Simulation summary

According to r2SCAN meta-GGA, GeSi2O6 [C222] has a calculated band gap of 5.1 eV.
At the GW (G0W0 from PBE) level, ZrSiC2 [R3m] (+3.6% biaxial strain in the (0001) plane) shows a calculated band gap of 1.5 eV.
According to HSE06 hybrid DFT, SrPbTi2O6 [P4mm] (P4mm order with 33% unlike pairs) has a calculated band gap of 3.3 eV. Experimentally, Pb0.5Sr0.5TiO3 (alloy) has an optical gap of 3.55 eV (film).
At the DFT (PBEsol) level, rock salt silver monochloride [Fm-3m, No. 225] ((001) plane strained biaxially by +1%) shows a calculated band gap of 0.7 eV. In the lab, unstrained AgCl (rock-salt, Fm-3m) shows a band gap of 3.2 eV (300 K, indirect).
At the HSE06 hybrid DFT level, a nanosheet of PbPS3 (in-plane strain: +4%, biaxial) shows a calculated band gap of 2.4 eV.
At the r2SCAN+D3(BJ) level, Heusler AuCuZn2 [Fm-3m] (+2% uniaxial strain along [111], other dimensions held) shows a calculated band gap of 0.0 eV.
According to HSEsol, rhombohedral ordered MnS0.5Se0.5 [R-3m, No. 166] (NM calculation) has a calculated band gap of 0.0 eV.
According to DFT-LDA, nitrate of potash phase IV has a calculated band gap of 2.7 eV.
At the DFT (PBEsol) level, β-plumbous fluoride shows a calculated band gap of 4.3 eV. Measurements on PbF2 (Fm-3m) find a band gap of 5.0 eV (cubic).
At the LAK level, MgGeN2 [R3m] shows a calculated band gap of 0.8 eV. In experiments on MgGeN2 (Pna21), the band gap is 4.28 eV (film, optical transmittance).
At the DFT (PBEsol) level, orthorhombic NiPd2CoFe2 [Amm2, No. 38] (-1.5% axial strain in the [010] direction) shows a calculated band gap of 0.0 eV.
At the HSE06@PBE level, Ba2CaWO6 [Fm-3m] (-1.6% biaxial strain in the (001) plane) shows a calculated band gap of 4.6 eV. Experimentally, unstrained Ba2CaWO6 (I4/m) has an optical gap of 3.6 eV (at room temperature, from the onset of optical absorption).
At the HSE06@PBE level, monoclinic SbS2 [C2/c, No. 15] shows a calculated band gap of 0.9 eV.
At the HSE06@PBE level, monoclinic ordered Cd0.25Zn0.75O [Cm, No. 8] shows a calculated band gap of 1.9 eV. Measurements on Cd0.25Zn0.75O (alloy, P63mc) find a band gap of 2.46 eV (film, near-band-edge luminescence).
According to optB88-vdW, hexagonal Mo2WC3 [P-6m2, No. 187] (+1% axial strain in the [1-100] direction) has a calculated band gap of 0.0 eV.
At the vdW-DF level, tetragonal Hf2ZrMg3O9 [P4/mmm, No. 123] shows a calculated band gap of 0.9 eV.